Calculated properties

r2SCAN, harmonic predicts that KCu4Sb2 (space group R-3m) has a minimum optical phonon frequency at q = 0 (r2SCAN, imaginary given as negative) of 9 cm-1, a r2SCAN maximum zone-center phonon frequency without the nonanalytic correction of 200 cm-1, a lowest r2SCAN vibrational frequency among modes that double the unit cell (negative for an imaginary mode) of -20 cm-1, a most negative vibrational frequency with the r2SCAN meta-GGA (0 if all frequencies are real) of -20 cm-1 and a phonon cutoff frequency from r2SCAN of 212 cm-1.

r2SCAN, harmonic gives monoclinic wolframite ScNbO4 a minimum optical phonon frequency at q = 0 (r2SCAN, imaginary given as negative) of 140 cm-1, a r2SCAN maximum zone-center phonon frequency without the nonanalytic correction of 821 cm-1, a lowest r2SCAN vibrational frequency among modes that double the unit cell (negative for an imaginary mode) of 60 cm-1, a most negative vibrational frequency with the r2SCAN meta-GGA (0 if all frequencies are real) of 0 cm-1, a phonon cutoff frequency from r2SCAN of 850 cm-1 and a r2SCAN phonon frequency averaged over all modes of 380 cm-1.

r2SCAN, harmonic gives NaBa2N (space group R3m) a minimum optical phonon frequency at q = 0 (r2SCAN, imaginary given as negative) of 28 cm-1, a r2SCAN maximum zone-center phonon frequency without the nonanalytic correction of 324 cm-1, a lowest r2SCAN vibrational frequency among modes that double the unit cell (negative for an imaginary mode) of 8 cm-1, a most negative vibrational frequency with the r2SCAN meta-GGA (0 if all frequencies are real) of 0 cm-1, a phonon cutoff frequency from r2SCAN of 338 cm-1 and a r2SCAN phonon frequency averaged over all modes of 117 cm-1.

r2SCAN, harmonic predicts that MgZr2H6 (space group R-3m) (element: H) has a minimum optical phonon frequency at q = 0 (r2SCAN, imaginary given as negative) of 115 cm-1, a r2SCAN maximum zone-center phonon frequency without the nonanalytic correction of 1482 cm-1, a lowest r2SCAN vibrational frequency among modes that double the unit cell (negative for an imaginary mode) of 69 cm-1, a most negative vibrational frequency with the r2SCAN meta-GGA (0 if all frequencies are real) of 0 cm-1, a phonon cutoff frequency from r2SCAN of 1482 cm-1 and a r2SCAN phonon frequency averaged over all modes of 804 cm-1.

r2SCAN+rVV10, harmonic gives rock-salt YBi (space group Fm-3m) a minimum optical phonon frequency at q = 0 (r2SCAN, imaginary given as negative) of 143 cm-1, a r2SCAN maximum zone-center phonon frequency without the nonanalytic correction of 143 cm-1, a lowest r2SCAN vibrational frequency among modes that double the unit cell (negative for an imaginary mode) of 51 cm-1, a most negative vibrational frequency with the r2SCAN meta-GGA (0 if all frequencies are real) of 0 cm-1, a phonon cutoff frequency from r2SCAN of 175 cm-1 and a r2SCAN phonon frequency averaged over all modes of 107 cm-1.

r2SCAN, harmonic predicts that NbBO4 (space group I41/amd) has a minimum optical phonon frequency at q = 0 (r2SCAN, imaginary given as negative) of 150 cm-1, a r2SCAN maximum zone-center phonon frequency without the nonanalytic correction of 986 cm-1, a lowest r2SCAN vibrational frequency among modes that double the unit cell (negative for an imaginary mode) of 125 cm-1, a most negative vibrational frequency with the r2SCAN meta-GGA (0 if all frequencies are real) of 0 cm-1, a phonon cutoff frequency from r2SCAN of 1145 cm-1 and a r2SCAN phonon frequency averaged over all modes of 543 cm-1.

r2SCAN+rVV10, harmonic gives PbTi(BO3)2 (space group R-3) a minimum optical phonon frequency at q = 0 (r2SCAN, imaginary given as negative) of 82 cm-1, a r2SCAN maximum zone-center phonon frequency without the nonanalytic correction of 1230 cm-1, a lowest r2SCAN vibrational frequency among modes that double the unit cell (negative for an imaginary mode) of 46 cm-1, a most negative vibrational frequency with the r2SCAN meta-GGA (0 if all frequencies are real) of 0 cm-1, a phonon cutoff frequency from r2SCAN of 1374 cm-1 and a r2SCAN phonon frequency averaged over all modes of 503 cm-1.

r2SCAN, harmonic gives HgAl2Sb2O7 (space group R32) a minimum optical phonon frequency at q = 0 (r2SCAN, imaginary given as negative) of 35 cm-1, a r2SCAN maximum zone-center phonon frequency without the nonanalytic correction of 955 cm-1, a lowest r2SCAN vibrational frequency among modes that double the unit cell (negative for an imaginary mode) of -27 cm-1, a most negative vibrational frequency with the r2SCAN meta-GGA (0 if all frequencies are real) of -27 cm-1 and a phonon cutoff frequency from r2SCAN of 985 cm-1.

r2SCAN, harmonic predicts that Ti5Rh (space group Cmcm) has a minimum optical phonon frequency at q = 0 (r2SCAN, imaginary given as negative) of 72 cm-1, a r2SCAN maximum zone-center phonon frequency without the nonanalytic correction of 354 cm-1, a lowest r2SCAN vibrational frequency among modes that double the unit cell (negative for an imaginary mode) of 23 cm-1, a most negative vibrational frequency with the r2SCAN meta-GGA (0 if all frequencies are real) of 0 cm-1, a phonon cutoff frequency from r2SCAN of 354 cm-1 and a r2SCAN phonon frequency averaged over all modes of 179 cm-1.

r2SCAN, harmonic predicts that LiI (space group Fm-3m) has a minimum optical phonon frequency at q = 0 (r2SCAN, imaginary given as negative) of 125 cm-1, a r2SCAN maximum zone-center phonon frequency without the nonanalytic correction of 125 cm-1, a lowest r2SCAN vibrational frequency among modes that double the unit cell (negative for an imaginary mode) of 47 cm-1, a most negative vibrational frequency with the r2SCAN meta-GGA (0 if all frequencies are real) of 0 cm-1, a phonon cutoff frequency from r2SCAN of 304 cm-1 and a r2SCAN phonon frequency averaged over all modes of 118 cm-1. Measurements on LiI (Fm-3m) find a highest zone-centre phonon of 144 cm⁻¹ (film, far-infrared transmission).

r2SCAN, harmonic gives Ni5CoS8 (space group R-3m) a minimum optical phonon frequency at q = 0 (r2SCAN, imaginary given as negative) of 155 cm-1, a r2SCAN maximum zone-center phonon frequency without the nonanalytic correction of 416 cm-1, a lowest r2SCAN vibrational frequency among modes that double the unit cell (negative for an imaginary mode) of 87 cm-1, a most negative vibrational frequency with the r2SCAN meta-GGA (0 if all frequencies are real) of 0 cm-1, a phonon cutoff frequency from r2SCAN of 416 cm-1 and a r2SCAN phonon frequency averaged over all modes of 267 cm-1.

r2SCAN, harmonic predicts that MgB4 (space group Pnma) has a minimum optical phonon frequency at q = 0 (r2SCAN, imaginary given as negative) of 92 cm-1, a r2SCAN maximum zone-center phonon frequency without the nonanalytic correction of 1130 cm-1, a lowest r2SCAN vibrational frequency among modes that double the unit cell (negative for an imaginary mode) of 92 cm-1, a most negative vibrational frequency with the r2SCAN meta-GGA (0 if all frequencies are real) of 0 cm-1, a phonon cutoff frequency from r2SCAN of 1135 cm-1 and a r2SCAN phonon frequency averaged over all modes of 593 cm-1.